r2SCAN0 predicts that GaAl3N4 in Cm has a calculated band gap E_g of 5.97 eV. Experiment gives GaAl3N4 (alloy, P63mc) a band gap of 5.2 eV (film, doped, 295 K, photoluminescence). DFT-LDA predicts that a freestanding sheet of ordered NbSe0.5Te1.5 has a WF of 5.33 eV. PET-OMAD-S (machine-learned potential) predicts that LuSc3Au4Sn4 in P-43m, cubic has a Hill shear modulus of 41.78 GPa, a VRH-averaged elastic modulus E of 109.0 GPa, an ω_max(Γ) of the simulation cell of 217.9 cm^-1, a mixing energy relative to ScAuSn and LuAuSn in the F-43m structure of 5.501 meV per atom, a Poisson's ratio (Voigt–Reuss–Hill average) of 0.305 and an isotropic aggregate V_P of 3.916 km s⁻¹. AM05+U gives MgZn3Cd2O6 in Cm, monoclinic (remark: doubtful) a hole conductivity effective mass (directional harmonic mean) of 0.629 m₀. GGA-PBE predicts that IrCo(10-10) in P6_3/mmc, hexagonal (6.9 Å film) (remark: not the ground state; doubtful) has a D(E) averaged from about 0.2 eV below to about 0.2 eV above E_F of 1.572 states/eV per atom. MACE-MPA-0 (machine-learned potential) gives Zr6CN5 in Cmmm, orthorhombic a minimum optical phonon frequency ω_min at the Γ point (imaginary modes negative) of 135.4 cm^-1. PBE+D3(BJ) predicts that substitutional bromine on the selenium site in WMo3S6Se2 in Pmm2, orthorhombic (1 in 4) (remark: doubtful) has a net spin magnetization integrated over the cell of 0.092 Bohr magnetons and a largest single-site spin moment (m_max) of 0.025 Bohr magnetons. GGA-PBEsol gives 3C-GaP(110) (11.6 Å film) an ionization energy of 5.30 eV. Experiment gives it an ionisation energy of 6.01 eV ((110) face).